Simulation summary

crystal & space group & functional & single-crystal elastic constant C33 [GPa] & single-crystal elastic constant C44 [GPa] & single-crystal elastic constant C66 [GPa] & experiment \\
\hline
gray As & R$\bar{3}$m & PBE+D3 & 57.9 & 53.7 & 54.1 & C33 = 59.11 GPa (295 K, quoted from Pace et al.), C44 = 22.6 GPa (α-As), C66 = 50 GPa (single crystal, ultrasonic pulse echo) \\